At the PBE level, trigonal In₂LaN₃ (P3̄m1) shows an elastic stiffness constant C33 of 244.8 GPa, an elastic stiffness constant C44 of 54.72 GPa, a Poisson's ratio ν_H in the Hill approximation of 0.319, a v_L (polycrystal) of 5.239 km/s, a polycrystalline shear wave velocity of 2.704 km/s and an elastic-constant Debye temperature T_D of 367.0 K.
At the PBE level, tetragonal ZrCaO₂S (P4/mmm) shows an elastic stiffness constant C33 of 158.4 GPa, an elastic stiffness constant C44 of 33.83 GPa, a Poisson's ratio ν_H in the Hill approximation of 0.267, a v_L (polycrystal) of 7.258 km/s, a polycrystalline shear wave velocity of 4.093 km/s and an elastic-constant Debye temperature T_D of 521.0 K.
According to LAK, t-tellurium (remark: doubtful: it relaxed to a cell whose proportions differ from the given one's by over 8%) has an elastic stiffness constant C33 of 47.14 GPa, an elastic stiffness constant C44 of 12.79 GPa, a Poisson's ratio ν_H in the Hill approximation of 0.286, a v_L (polycrystal) of 2.138 km/s, a polycrystalline shear wave velocity of 1.171 km/s and an elastic-constant Debye temperature T_D of 111.7 K. Experimentally, Te (P3121) has a C33 of 70 GPa (trigonal, single crystal), a C44 of 31 GPa, a Poisson's ratio of 0.33 (hexagonal), a longitudinal speed of sound of 2610 m/s (hexagonal, 293 K), a transverse speed of sound of 1.41 km/s (polycrystal, 98% dense, ultrasonic pulse-echo) and a Debye temperature of 153 K (trigonal).
According to PBE, hexagonal Cs₃ClBr₂ (P6̄m2) has an elastic stiffness constant C33 of 22.90 GPa, an elastic stiffness constant C44 of 5.91 GPa, a Poisson's ratio ν_H in the Hill approximation of 0.301, a v_L (polycrystal) of 2.250 km/s, a polycrystalline shear wave velocity of 1.201 km/s and an elastic-constant Debye temperature T_D of 109.7 K.
At the r2SCAN level, tetragonal ordered AlAs₀.₅Sb₀.₅ (P4̄m2) shows an elastic stiffness constant C33 of 99.12 GPa, an elastic stiffness constant C44 of 47.95 GPa, a Poisson's ratio ν_H in the Hill approximation of 0.254, an estimated Vickers hardness (empirical correlation) of 5.719 GPa, a v_L (polycrystal) of 5.360 km/s and a polycrystalline shear wave velocity of 3.079 km/s.
At the RPBE level, trigonal MoHfN₂ (P3̄m1) shows an elastic stiffness constant C33 of 641.1 GPa, an elastic stiffness constant C44 of 198.1 GPa, a Poisson's ratio ν_H in the Hill approximation of 0.228, a v_L (polycrystal) of 6.723 km/s, a polycrystalline shear wave velocity of 3.990 km/s and an elastic-constant Debye temperature T_D of 587.5 K.
At the r2SCAN level, trigonal ordered In₀.₂₅Ga₀.₇₅As (P3m1) shows an elastic stiffness constant C33 of 152.4 GPa, an elastic stiffness constant C44 of 32.76 GPa, a Poisson's ratio ν_H in the Hill approximation of 0.249, an estimated Vickers hardness (empirical correlation) of 6.081 GPa, a v_L (polycrystal) of 4.743 km/s and a polycrystalline shear wave velocity of 2.741 km/s.
According to PBEsol, bct carbon (I4/mmm) has an elastic stiffness constant C33 of 1219 GPa, an elastic stiffness constant C44 of 453.4 GPa, a Poisson's ratio ν_H in the Hill approximation of 0.121, an estimated Vickers hardness (empirical correlation) of 63.95 GPa, a v_L (polycrystal) of 17.08 km/s and a polycrystalline shear wave velocity of 11.22 km/s. Experiment gives C (diamond, Fd-3m) a Poisson's ratio of 0.07 (CVD), a Knoop hardness of 7000 kgf/mm², or 68.65 GPa (298 K), a longitudinal speed of sound of 18.21 km/s (derived from measured elastic constants) and a transverse speed of sound of 12.3 km/s (derived from measured elastic constants).
At the PBE level, Al3PAs2 (P3m1) (on the lattice of Ga3PAs2) shows an elastic stiffness constant C33 of 142.8 GPa, an elastic stiffness constant C44 of 37.18 GPa, a Poisson's ratio ν_H in the Hill approximation of 0.251, a v_L (polycrystal) of 6.302 km/s, a polycrystalline shear wave velocity of 3.633 km/s and an elastic-constant Debye temperature T_D of 423.9 K.
According to PBE+D3(BJ), HfSSe (P3m1) has an elastic stiffness constant C33 of 44.55 GPa and an elastic stiffness constant C44 of 13.06 GPa.
At the r2SCAN level, tetragonal ordered Ge₀.₇₅Sn₀.₂₅ (P4̄m2) shows an elastic stiffness constant C33 of 103.1 GPa, an elastic stiffness constant C44 of 52.05 GPa, a Poisson's ratio ν_H in the Hill approximation of 0.218, an estimated Vickers hardness (empirical correlation) of 6.335 GPa, a v_L (polycrystal) of 4.633 km/s and a polycrystalline shear wave velocity of 2.782 km/s.
According to GFN1-xTB (tight binding), trigonal ordered Si₀.₅Ge₀.₅ (P3m1) has an elastic stiffness constant C33 of 149.6 GPa and an elastic stiffness constant C44 of 29.45 GPa.
At the PBE+U+D3(BJ) level, trigonal ScInCu₂O₄ (P3̄m1) shows an elastic stiffness constant C33 of 332.9 GPa, an elastic stiffness constant C44 of 12.72 GPa, a Poisson's ratio ν_H in the Hill approximation of 0.370, a v_L (polycrystal) of 5.714 km/s, a polycrystalline shear wave velocity of 2.595 km/s and an elastic-constant Debye temperature T_D of 366.6 K.
At the PW91 level, wurtzite boron nitride shows an elastic stiffness constant C33 of 1016 GPa, an elastic stiffness constant C44 of 332.8 GPa, a Poisson's ratio ν_H in the Hill approximation of 0.118, an estimated Vickers hardness (empirical correlation) of 58.12 GPa, a v_L (polycrystal) of 16.02 km/s and a polycrystalline shear wave velocity of 10.55 km/s. When BN (P63mc) is measured, the Knoop hardness is 3400 kgf/mm² (wurtzite), the longitudinal speed of sound is 16000 m/s (wurtzite, orientational average, inelastic X-ray scattering) and the transverse speed of sound is 11.45 km/s (wurtzite, orientational average, inelastic X-ray scattering). When BN (cubic, F-43m) is measured, the Poisson's ratio is 0.15.
According to r2SCAN, tetragonal magnesium oxide (P4₂/mnm) has an elastic stiffness constant C33 of 218.6 GPa, an elastic stiffness constant C44 of 48.63 GPa and a Poisson's ratio ν_H in the Hill approximation of 0.344. As measured, MgO (rock salt, Fm-3m) has a Poisson's ratio of 0.185 (300 K, Hill average of single-crystal constants, ultrasonic pulse).
According to PBEsol, rhombohedral GaSc₂YN₄ (R3̄m) has an elastic stiffness constant C33 of 396.2 GPa, an elastic stiffness constant C44 of 96.41 GPa, a Poisson's ratio ν_H in the Hill approximation of 0.281, a v_L (polycrystal) of 7.810 km/s, a polycrystalline shear wave velocity of 4.308 km/s and an elastic-constant Debye temperature T_D of 633.2 K.
At the PBEsol level, trigonal Ti₃Sr₂BaO₉ (P3̄m1) shows an elastic stiffness constant C33 of 338.8 GPa, an elastic stiffness constant C44 of 114.5 GPa, a Poisson's ratio ν_H in the Hill approximation of 0.238, a v_L (polycrystal) of 7.835 km/s, a polycrystalline shear wave velocity of 4.593 km/s and an elastic-constant Debye temperature T_D of 661.0 K.
According to r2SCAN, wurtzite cadmium sulfide has an elastic stiffness constant C33 of 92.69 GPa, an elastic stiffness constant C44 of 14.90 GPa, a Poisson's ratio ν_H in the Hill approximation of 0.371, a v_L (polycrystal) of 4.205 km/s, a polycrystalline shear wave velocity of 1.902 km/s and an elastic-constant Debye temperature T_D of 216.9 K. Measurements on CdS (P63mc) find a C33 of 93.79 GPa (hexagonal, single crystal), a C44 of 14.7 GPa (hexagonal, single crystal, 293 K, ultrasonic), a Poisson's ratio of 0.38, a longitudinal speed of sound of 4.5 km/s (single crystal, 300 K, piezoelectrically active mode), a transverse speed of sound of 1800 m/s (hexagonal, class 6mm, piezoelectrically stiffened shear mode v4D) and a Debye temperature of 220 K (wurtzite).
At the r2SCAN level, tetragonal CsGeBrI₂ (P4/mmm) (cell parameters taken from CsGeClI₂) shows an elastic stiffness constant C33 of 77.26 GPa, an elastic stiffness constant C44 of 12.83 GPa, a Poisson's ratio ν_H in the Hill approximation of 0.263, a v_L (polycrystal) of 3.150 km/s, a polycrystalline shear wave velocity of 1.787 km/s and an elastic-constant Debye temperature T_D of 176.1 K.
At the GFN1-xTB (tight binding) level, tetragonal PbSi₄C₅ (I4̄m2) shows an elastic stiffness constant C33 of 283.1 GPa, an elastic stiffness constant C44 of 140.2 GPa, a Poisson's ratio ν_H in the Hill approximation of 0.238, a v_L (polycrystal) of 8.099 km/s, a polycrystalline shear wave velocity of 4.749 km/s and an elastic-constant Debye temperature T_D of 679.6 K.
At the LDA level, hexagonal tungsten triselenide (P6/mmm) shows an elastic stiffness constant C33 of 167.0 GPa, an elastic stiffness constant C44 of 14.76 GPa, a Poisson's ratio ν_H in the Hill approximation of 0.280, a v_L (polycrystal) of 4.404 km/s, a polycrystalline shear wave velocity of 2.433 km/s and an elastic-constant Debye temperature T_D of 254.8 K.
At the optB88-vdW level, rhombohedral tungsten ditelluride (R3m) shows an elastic stiffness constant C33 of 36.80 GPa and an elastic stiffness constant C44 of 11.60 GPa.
At the PBE level, tetragonal ordered Sc₀.₅In₀.₅N (P4/mmm) shows an elastic stiffness constant C33 of 275.8 GPa and an elastic stiffness constant C44 of 125.7 GPa.
According to r2SCAN, AlB2-type hafnium diboride (P6/mmm) has an elastic stiffness constant C33 of 468.2 GPa, an elastic stiffness constant C44 of 273.5 GPa, a polycrystalline shear wave velocity of 4.769 km/s and an elastic-constant Debye temperature T_D of 726.1 K. Measurements on it find a Debye temperature of 499 K (calorimetric, low-temperature heat capacity).